Computed values

Crystal, Symmetry, System, Theory, Remark, Result, measured
CsY₂TlS₄, P6̄m2, -, DSH, -, calculated energy gap 3.1 eV, -
Fe3Au5CoNi, Pm, -, EAM (force field), without LO-TO splitting, highest optical phonon frequency at Γ 204 cm-1, -
C₁₀H₈N₂S, P1̄, -, DFT (LDA), -, calculated energy gap 2.9 eV, -
Co₂NiSn, P4/mmm, -, GAM, doubtful, minimum optical phonon frequency ω_min at the Γ point (imaginary modes negative) 141.7 cm-1, -
SrCo₂B₂, Fddd, -, DFT-PBEsol, -, E_form -0.3 eV per atom, -
Mn₃STe₂, Imm2, -, DFT-PBEsol, not the ground state, atomic volume 27 Å3/atom, -
Ni₃Cu₂Ga, Cmmm, uniaxial strain ∥ [001]: +1%, MS0, -, density of electronic states g(E) within roughly 0.2 eV on either side of the Fermi level 0.581 states/eV per atom, -
InSnO₃, P3̄1m, -, DFT-HSE06, -, calculated energy gap 2.2 eV, -
GaAl₂Bi₃, P3m1, -, optPBE-vdW, without LO-TO splitting, highest optical phonon frequency at Γ 282 cm-1, -
Co₂AgCu₂, R3̄m, -, SevenNet-0 (machine-learned potential), -, bulk elastic modulus 149 GPa, -
Si5Ge3C2, Cm, -, GFN1-xTB (tight binding), -, atomic volume 18 Å3/atom, -
FeCo₄Pt₆Mn, Pmm2, -, DFT-HSE06, doubtful: it relaxed to a cell whose proportions differ from the given one's by over 8%, net magnetization 1.6 μ_B/atom, -
TiRuIr₂, P4/mmm, -, DFT-r2SCAN, -, density of electronic states g(E) within roughly 0.2 eV on either side of the Fermi level 1.006 states/eV per atom; mean Fermi speed 4.235 10⁵ m/s; G_Hill 155.3 GPa; isotropic Young's modulus in the Voigt–Reuss–Hill (VRH) scheme 398.0 GPa; stiffness matrix element C11 425.1 GPa; stiffness matrix element C12 248.3 GPa, -
Sn₂SeTe, Pmn2₁, -, mTASK, -, calculated energy gap 0.9 eV, -
Si₂Se₃, P3̄1m, lattice parameters set to Si₂Te₃ values, DFT (LDA), -, density of electronic states g(E) within roughly 0.2 eV on either side of the Fermi level 0.558 states/eV per atom, -
cubic HgTe, F4̄3m, -, r2SCAN+D3(BJ), -, atomic volume 35 Å3/atom, volume 33.50 Å³/atom (diffraction)
Ta₄Co₅P₅, I4̄, at 4 GPa, DFT-r2SCAN, -, calculated energy gap 1.3 eV, -
CaRhFeGe₂, I4̄m2, -, AM05, doubtful: it includes the strain energy of another functional's geometry, E_form -0.5 eV per atom, -
Pt3Cu4, R3m, +2% biaxial strain in the (0001) plane, DFT-r2SCAN, -, calculated energy gap 0.0 eV, -
CsCuBr2I, I4/mmm, -, DFT-PBEsol, doubtful: the cell is unstable against strain in DFT, stiffness matrix element C11 38.35 GPa; stiffness matrix element C12 7.77 GPa; stiffness matrix element C13 4.57 GPa; stiffness matrix element C33 31.21 GPa; stiffness matrix element C44 5.39 GPa, -
Nb₂Co₃NiSi₆, R3m, -, DFT-PBEsol, -, density of electronic states g(E) within roughly 0.4 eV on either side of the Fermi level 0.384 states/eV per atom, -
AlB2-type NbB₂, P6/mmm, (101̄0) in-plane biaxial strain of +3.6%, PBEsol+DMFT, -, highest long-lived on-site d-electron moment in the paramagnetic (PM) phase 0.054 Bohr magnetons; maximum equal-time d-shell moment 1.683 Bohr magnetons; quasiparticle mass enhancement 1.075, -
CaMgAu₄, F4̄3m, -, SevenNet-0 (machine-learned potential), -, E_form -0.5 eV per atom, -
Sc₄CoCu₃, P4/mmm, -, DFT (LDA), -, minimum optical phonon frequency ω_min at the Γ point (imaginary modes negative) 72.33 cm-1, -
BaRuN₃, C2/m, -, PET-OMAD-S (machine-learned potential), without LO-TO splitting, highest optical phonon frequency at Γ 1691 cm-1, -
NaAg₃ZrSe₂S₂, Cmm2, -, AM05, -, threshold energy for strong absorption (10 per micrometer) 2.700 eV; reflectance at 589 nm 22.74 %; index of refraction n for 589 nm light 2.814; extinction coefficient κ (λ = 589 nm) 0.148; index of refraction n for 193 nm light 2.199; extinction coefficient κ (λ = 193 nm) 1.321, -
La₂RhIn₄Ge₂, I4/mmm, -, DFT-r2SCAN, -, stiffness matrix element C33 148.6 GPa; stiffness matrix element C44 38.37 GPa; Poisson's ratio (Voigt–Reuss–Hill average) 0.260; polycrystalline longitudinal sound velocity 4.174 km s⁻¹; transverse sound velocity vt of the polycrystalline aggregate 2.378 km s⁻¹; elastic Debye temperature θD 271.5 K, -
TaCoSi, F-43m, -, PET-OMat-S (machine-learned potential), -, elastic Debye temperature θD 421.1 K, -
In₄GaSb₂As₃, Cm, -, DFT-PBEsol, -, atomic volume 29 Å3/atom, -
BaAg2SiS3Se, Cmm2, -, DFT-HSE06, -, total-energy difference E − E(ordered Cm) 1.559 meV atom⁻¹, -
C4H10Te, P1, -, HSE06+D3(BJ), -, calculated energy gap 3.6 eV, -
TaMoS₂Se₂, -, nanosheet, MVS, doubtful, work function φ 6.1 eV, -